formula, space group, experiment, functional, volume per atom [Å^3/atom]
nickel monosulfide (NiS), Cmc21, NiS (R3m): volume = 13.96 Å³/atom (diffraction), GGA-PBEsol, 15